Simulation summary

With DFT-PBEsol, we obtain for CdCu2GeSe3Te (Cm, monoclinic) (uniaxially strained by +0.5% along [010]) (remark: without LO-TO splitting) a highest phonon wavenumber at q = 0 (without LO–TO splitting) of 251 cm^-1.

Calculations on BiFr4AsSb4 (Fmm2, orthorhombic) with DFT-PBEsol (remark: without LO-TO splitting) yield a highest phonon wavenumber at q = 0 (without LO–TO splitting) of 232 cm^-1.

With DFT-HSE06, we obtain for AlAg2Ba2 (Immm, orthorhombic) (remark: without LO-TO splitting) a highest phonon wavenumber at q = 0 (without LO–TO splitting) of 207 cm^-1.

Calculations on AuPtLa2 (R3m, rhombohedral) with PET-MAD-S 1.6 (machine-learned potential) (remark: without LO-TO splitting) yield a highest phonon wavenumber at q = 0 (without LO–TO splitting) of 132 cm^-1.

With PET-MAD-S 1.6 (machine-learned potential), we obtain for B4N2PAs (R3m, rhombohedral) (remark: without LO-TO splitting) a highest phonon wavenumber at q = 0 (without LO–TO splitting) of 1116 cm^-1.

With DFT-PBEsol, we obtain for GaAl3N4 (R3m) (remark: without LO-TO splitting) a highest phonon wavenumber at q = 0 (without LO–TO splitting) of 816 cm^-1.

Calculations on Te (R-3, rhombohedral) (under 1 GPa pressure) with DFT-HSE06 (remark: without LO-TO splitting) yield a highest phonon wavenumber at q = 0 (without LO–TO splitting) of 151 cm^-1. Experimentally, Te (P3121) at ambient pressure has a highest zone-centre phonon of 141.2 cm⁻¹ (powder, Raman).

Calculations on Si2Ge3C (Imm2, orthorhombic) with DFT-HSE06 (remark: without LO-TO splitting) yield a highest phonon wavenumber at q = 0 (without LO–TO splitting) of 671 cm^-1.